Simulation summary

rhombohedral F2H2InLi (R3m) by SevenNet-l3i5+D3(BJ) (machine-learned potential) (remark: without LO-TO splitting) -> top optical phonon 1865 cm⁻¹
CsRbAg2F6 (P4/mmm), P4/mmm order with 33% unlike pairs by LDA -> calculated band gap 0.00 eV
cubic Cs2CuF6 (Fm-3m), -3% uniaxial deformation along [111] by MACE-MPA-0 (machine-learned potential) -> energy relative to the unstrained cell 1.231 meV/atom, uniaxial stress, positive in tension -0.536 GPa
γ-GaSe (R3m), -1% biaxial strain in the (0001) plane by r2SCAN+D3(BJ) -> hole mass (harmonic mean over directions) 0.334 m_e, energy relative to the unstrained cell 2.115 meV/atom, mean in-plane stress, positive in tension -1.321 GPa [observed: GaSe (phase not stated): hole mass = 0.5 m_e (density-of-states, approximate value, p-type, Hall constant)]
tetragonal Ag2K3O2Rb3 (P-4m2) by PBE -> bulk modulus 15 GPa
monoclinic AlAs5Ga2In2 (Cm), +1.5% uniaxial deformation along [001] by PBEsol -> energy relative to the unstrained cell 1.069 meV/atom, uniaxial stress, positive in tension 0.967 GPa
monoclinic Li7NaO4 (Cm), (010)-plane biaxial strain: +1% by SevenNet-l3i5+D3(BJ) (machine-learned potential) -> energy relative to the unstrained cell 0.788 meV/atom, mean in-plane stress, positive in tension 1.434 GPa
Te-I, +1.5% biaxial strain in (10-10), no Poisson relaxation by PBE -> mean distance to the nearest neighbour 2.886 Å, shortest distance from Te to its first shell of neighbours 2.886 Å, longest distance from Te to its first shell of neighbours 2.892 Å
hexagonal AsAuSr (P63/mmc), (10-10)-plane biaxial strain: +3% by PBE -> lattice constant c 8.864 Å, density 7.503 g/cm³, mean distance to the nearest neighbour 2.864 Å, shortest distance from Sr to its first shell of neighbours 3.370 Å, longest distance from Sr to its first shell of neighbours 3.474 Å, strain normal to the (10-10) plane -1.695 %
monoclinic CdO6PbTe2 (Pm) by MACE-MPA-0 (machine-learned potential) (remark: without LO-TO splitting) -> top optical phonon 703 cm⁻¹
hexagonal C2GaTa (P63mc) by PBEsol -> energy of formation 0.32 eV per atom
cubic BaO3Ti, +1.5% uniaxial deformation along [001] by GW (G0W0@PBEsol) -> calculated smallest direct gap 3.255 eV [observed: unstrained BaO3Ti (Pm-3m): band gap = 3.41 eV (thermal gap from high-temperature equilibrium conductivity (above 600 C), conductivity minimum vs PO2)]
orthorhombic CrF3O9V5 (Amm2) by r2SCAN -> largest spin moment on one atom 2.880 μB
tetragonal STeZn2 (P-4m2), -3% biaxial strain in (001), no Poisson relaxation by PBEsol -> energy relative to the unstrained cell 21.49 meV/atom, mean in-plane stress, positive in tension -4.797 GPa
hexagonal Ag2Ba2CSe (P-6m2), at 1.5 GPa by PBEsol -> change in volume -2.851 %
Sc2YAlO6 (R3) by LDA -> volume 10.9 Å³ per atom
InAlN2 (Pmn21), +1.5% biaxial strain in the (001) plane by PBE -> calculated smallest direct gap 0.962 eV [observed: Al0.5In0.5N (alloy, wurtzite, P63mc): optical gap = 2.56 eV (film, sputtered on sapphire, degenerate n-type 10^20-10^21 cm-3, Burstein-Moss shifted)]
hexagonal B3GaN2P2 (P-6m2) by LDA -> energy of formation 0.03 eV per atom
orthorhombic In2N4ScY (Pmm2), +0.8% uniaxial deformation along [100] by optB88-vdW -> hole mass (harmonic mean over directions) 0.711 m_e, energy relative to the unstrained cell 0.750 meV/atom, uniaxial stress, positive in tension 2.253 GPa
β-MgPd3 by PBE -> density of states within about 0.2 eV of the Fermi level 0.952 states/eV per atom, mean Fermi velocity 3.170 10⁵ m/s
monoclinic CdHgS4Zn2 (Cm), -3% biaxial strain in (100), no Poisson relaxation by PBEsol -> hole mass (harmonic mean over directions) 0.288 m_e, mean in-plane stress, positive in tension -4.994 GPa
monoclinic Ge5Si4Sn (Cm) by PET-OMat-S (machine-learned potential) -> volume 23.3 Å³ per atom
B2 CoHf (Pm-3m) by PBE (remark: doubtful) -> density of states within about 0.2 eV of the Fermi level 0.837 states/eV per atom, mean Fermi velocity 3.683 10⁵ m/s, spin polarisation near the Fermi level 3.25 %, Young's modulus (Hill average) 162.4 GPa
rhombohedral GeO4Zr (R-3m) by SevenNet-0+D3(BJ) (machine-learned potential) -> volume 10.2 Å³ per atom [observed: GeO4Zr (I41/a): volume = 10.41 Å³/atom (diffraction)]
trigonal CdSSeZn (P3m1), (0001)-plane biaxial strain: +2.4% by PBE (remark: without LO-TO splitting) -> top optical phonon 274 cm⁻¹
tetragonal H3LiSn (P4mm) by MACE-MPA-0 (machine-learned potential) -> lowest optical phonon at the zone centre (negative if imaginary) -551.5 cm⁻¹
cubic CaCl2 (Fm-3m) by PBEsol -> static permittivity 9.9 [observed: CaCl2 (deformed rutile, Pnnm): static permittivity = 10.5]
rhombohedral In2SeTe (R3m), at 8 GPa by LDA -> volume 25.8 Å³ per atom
tetragonal As4Ba8H2O (I4/mmm) by revPBE+D3(BJ) -> hole mass (harmonic mean over directions) 0.315 m_e
tetragonal AlO4Ta (P-4m2) by rev-vdW-DF2 -> energy of formation -2.96 eV per atom
Cu (Fm-3m) by LDA (remark: doubtful) -> longitudinal speed of sound in a polycrystal 5.451 km/s, transverse speed of sound in a polycrystal 2.598 km/s, elastic Debye temperature 392.9 K [observed: longitudinal speed of sound = 4759 m/s, or 4.759 km/s (fcc, bulk waves), transverse speed of sound = 2.26 km/s (polycrystal, 293 K), Debye temperature = 315 K (3-layer polytype, calorimetric, Debye curve fitted where Cm = half of 3R)]
orthorhombic AgCu3O2 (Cmce), (001)-plane biaxial strain: +2% by r2SCAN -> calculated band gap 0.76 eV